Simulation summary

Formula, Symmetry, Case, observed, Theory, Remark, Result
CsInBr₃, R3̄, -, -, r2SCANh, -, calculated bandgap energy 1.3 eV
Lu₂CuO₄, I4/mmm, -, -, MACE-MPA-0 (machine-learned potential), without LO-TO splitting, highest-frequency Γ mode without LO–TO splitting 631 1/cm
Sn₅Pb₄Si₃, P3m1, "(112̄0) plane strained biaxially by +3%, remaining dimensions unchanged", -, HSE06 hybrid DFT, -, calculated bandgap energy 0.0 eV
TlAgCdS₂, P2/c, -, -, evGW@r2SCAN, -, calculated bandgap energy 1.8 eV
LuBiC₃N₆, R3, -2% biaxial strain parallel to (0001), -, r2SCANh, -, calculated bandgap energy 3.8 eV
Mg₂CdHgTe₄, I4̄, -3% biaxial strain parallel to (001), -, GLLB-SC, -, hole conductivity effective mass (directional harmonic mean) 0.332 m_0
Fe₃Co₂Ni₇, C2, +2% biaxial strain parallel to (001), -, DFT-LDA, -, density of states within about 0.4 eV of the Fermi energy 1.009 states/eV per atom; spin polarization near the Fermi level -43.86 %; maximum local spin moment 2.683 μB
Ba₂PbUO₆, Fm3̄m, -, -, M08-HX, -, "calculated direct gap E_g,dir 5.564 eV"
CaC₂-III, -, -, CaC2 (I4/mmm): formation enthalpy = -14.8 kcal/mol (298 K), PET-MAD-S 1.6 (machine-learned potential), -, E_f -0.2 eV per atom
Cr2Fe3Ni4, C2/m, -, -, SevenNet-l3i5 (machine-learned potential), -, frequency of the lowest Γ-point optical mode (negative values denote imaginary frequencies) 54.11 1/cm
Zn₄P₆N₁₂S, I4̄3m, -1.5% uniaxial deformation along [111], -, HSE06 hybrid DFT, -, effective mass of electrons 1.41 m_0
Hg₃ZnS₄, Amm2, -, -, Stillinger-Weber (force field), -, Hill shear modulus 22.65 GPa; Young's modulus E in the Hill approximation 61.21 GPa; ν (Hill average) 0.351; aggregate compressional wave velocity V_P 3.768 km/s; aggregate shear-wave velocity V_S 1.805 km/s; Debye temperature derived from elastic moduli 210.2 K
Cr₃WB₄, Pc, +2.4% biaxial strain parallel to (001), -, vdW-DF, -, density of states within about 0.4 eV of the Fermi energy 0.626 states/eV per atom
HfMo₂O₈, P3̄m1, -, -, HSE06+D3, -, effective mass of electrons 0.83 m_0
Ru2CoAl3, P4/mmm, -, -, MACE-MPA-0 (machine-learned potential), -, elastic modulus C44 116.8 GPa; ν (Hill average) 0.241; aggregate compressional wave velocity V_P 6.872 km/s; aggregate shear-wave velocity V_S 4.013 km/s; Debye temperature derived from elastic moduli 563.8 K
Co₂Au₃In₂Bi, Pmm2, -, -, DFT (PBEsol), -, cell parameter a 4.374 Å; cell length b 6.482 Å; lattice constant c 5.231 Å; mass density 12.85 g/cm³; average nearest-neighbour interatomic distance 2.646 Å; shortest center-to-vertex distance in the Au coordination polyhedron 2.704 Å
HfSe₂, R3̄m, -, -, r2SCAN+D3(BJ), -, cell volume per atom 26 Å³/atom
MgPtGa, I4mm, -, -, revTPSS, -, E_f -0.6 eV per atom
ScMgAg₂Au₃, C2, -, -, r2SCAN meta-GGA, -, cell volume per atom 18 Å³/atom
Sc2Pt2Al, Immm, -, -, HSE06 hybrid DFT, -, calculated bandgap energy 0.0 eV
Al₅MoRh₄, P4/mmm, -, -, PET-OMat-S (machine-learned potential), -, E_f -0.9 eV per atom
CdZnS₂, P3m1, -, -, Stillinger-Weber (force field), -, cell volume per atom 22 Å³/atom
BaNiO₃, P6₃mc, -1% biaxial strain parallel to (101̄0), -, r2SCAN meta-GGA, doubtful, effective mass of electrons 1.46 m_0
Ar, Im-3m, at 2 GPa, -, optB86b-vdW, doubtful, hole conductivity effective mass (directional harmonic mean) 1.849 m_0
Cu2MnGeS4, I-42m, -, "Cu2MnGeS4 (orthorhombic wurtz-stannite, Pmn21): band gap = 2.21 eV (powder, diffuse reflectance UV-vis-NIR)", sX-LDA, -, calculated bandgap energy 1.9 eV
Ga4PBi3, P-43m, -, -, SCAN, -, R at 589 nm 41.38 %; refractive index at 589 nm 3.755; imaginary part of the refractive index at 589 nm 1.735; refractive index at 193 nm 0.872; imaginary part of the refractive index at 193 nm 2.210
La₂Pd₄P₃, I4̄m2, -, -, DFT (PBEsol), -, density of states within about 0.2 eV of the Fermi energy 0.212 states/eV per atom; Hill shear modulus 52.80 GPa; Young's modulus E in the Hill approximation 140.4 GPa; elastic modulus C11 222.7 GPa; elastic modulus C12 87.63 GPa; elastic modulus C13 95.51 GPa
FeRh3Ni3, I4mm, -, -, r2SCAN meta-GGA, -, magnetization M 1.1 Bohr magnetons per atom
Ru3Pd3Al5Ge, Cmm2, -, -, MS-PBEl, -, density of states within about 0.4 eV of the Fermi energy 0.226 states/eV per atom
Zn₇Al, Fm3̄m, -, -, r2SCAN meta-GGA, -, density of states within about 0.2 eV of the Fermi energy 0.260 states/eV per atom
Zn₂InBi₂, I4/mmm, constrained to the Zn₂InSb₂ lattice, -, DFT-LDA, -, density of states within about 0.2 eV of the Fermi energy 0.367 states/eV per atom
tetragonal BiOI, P4/nmm, -, "density = 7.922 g/cm³ (tetragonal, 298 K), a = 4.018, c = 9.168 Å (tetragonal)", rVV10, -, mass density 7.662 g/cm³; average nearest-neighbour interatomic distance 2.729 Å; cell parameter a 4.055 Å; lattice constant c 9.274 Å; Bi-site bond length averaged over the 4 nearest neighbours 2.379 Å